First-principles data

Q: What does DFT-PBEsol give for zinc blende ZnS (P = 5 GPa)?
A: The shear modulus (Hill average) is 33.78 GPa, the Young's modulus (Hill average) is 91.14 GPa, the elastic constant C11 is 126.7 GPa, the elastic constant C12 is 87.43 GPa and the elastic constant C44 is 48.56 GPa.
In experiments on ZnS (F-43m) at ambient pressure, the shear modulus is 31.5 GPa (295 K, Voigt-Reuss-Hill average of measured elastic constants). In experiments on ZnS (cubic, F-43m) at ambient pressure, the C11 is 104 GPa (single crystal) and the C44 is 44.83 GPa (single crystal, 300 K, ultrasonic). In experiments on ZnS (zinc blende, F-43m) at ambient pressure, the C12 is 62.7 GPa. In experiments on ZnS (zincblende, F-43m) at ambient pressure, the Young's modulus is 75 GPa.